GAM predicts that SnIn2Cu2 in #164 (remark: doubtful: it relaxed to a cell whose proportions differ from the given one's by over 8%) has a calculated band gap of 0.0 eV.

DFT-HSE06 predicts that WAu6Sn in P4/mmm has a calculated band gap of 0.0 eV.

DFT-PBEsol predicts that BiTaK2O6 in #225 has a calculated band gap of 0.7 eV.

r2SCAN+rVV10 gives ZnAu2Pt in #99 a calculated band gap of 0.0 eV.

Experiment gives Ni2TiAl (Fm-3m) a band gap of 0 eV (Heusler, a metal, no gap). PBEsol+SOC gives Ni2TiAl in Fm-3m a calculated band gap of 0.0 eV.

Measurements on PtCoO2 (R-3m) find a band gap of 0 eV (delafossite 3R, metallic, no gap). optB86b-vdW gives PtCoO2 in R-3m a calculated band gap of 0.0 eV.

DFT-PBEsol gives TaRh2 in P-1 a calculated band gap of 0.0 eV.

DFT-r2SCAN gives Ga3B2As5 in #119 a calculated band gap of 0.5 eV.

HISS+SOC predicts that Ga4PAs2Sb in I-42m (on the lattice of Al4PAs2Sb) has a calculated band gap of 1.4 eV.

TASK gives CsMgAgS2 in Cmme (-1.5% biaxial strain in the (010) plane) a calculated band gap of 3.8 eV.

DFT-PBEsol gives TiTa2N3 in #38 a calculated band gap of 0.0 eV.

GW (G0W0@HSE06) gives IrTaSi in #216 a calculated band gap of 1.2 eV.